Simulation summary

| Formula | Symmetry | System | measured | Theory | Computed electronic band gap [eV] |
|---|---|---|---|---|---|
| TiGeSi | Fdd2 | - | - | optB86b-vdW | 0.00 |
| (11-20)-oriented ordered GaP0.5As0.5 surface | P3m1 | 3.9 Å thick layer | bulk GaP0.5As0.5 (alloy, F-43m): band gap 2.0 eV (300 K) | LDA | 1.79 |
| WSSe | P-3m1 | 2D form, 1-layer | WSSe (P3m1): optical gap 1.9 eV (film, 1 layer, 0 K, photoluminescence) | LDA+SOC | 1.41 |
| chalcopyrite ZnGeP2 | - | - | band gap 2.2 eV | PBE | 1.14 |
| BiTeCl | P6_3mc | - | band gap 0.77 eV (an absorption edge that doping may raise slightly, at 5 K, by infrared transmission, on thin flakes) | HSE06@PBE | 1.69 |
| ordered CdTe0.75S0.25 | P-43m | - | - | PBEsol | 0.52 |
| ferroelectric NbLiO3 | - | - | band gap 3.88 eV (UV absorption edge) | GW (G0W0@PBE) | 5.10 |
| (11-20)-oriented BiNaSSe surface | R3m | 6.1 Å thick layer | - | PBEsol | 0.71 |
| (10-10)-oriented 4H-SiC surface | - | H-terminated 5.4 Å slab | bulk SiC (4H, P63mc): band gap 3.23 eV (300 K) | HSE06@PBE | 4.22 |
| Al4Y | Imma | - | - | PBEsol | 0.00 |
| (11-20)-oriented ordered In0.5Ga0.5P surface | P3m1 | 6.0 Å thick layer | bulk In0.5Ga0.5P (alloy, F-43m): band gap 1.85 eV (direct) | HSE06@PBE | 1.73 |
| ordered TiSi0.5Ge0.5 | - | (100)-oriented film, ca. 7 Å thick, in the ordered crystal's own setting, outermost Ti sites occupied by V | - | PBEsol | 0.00 |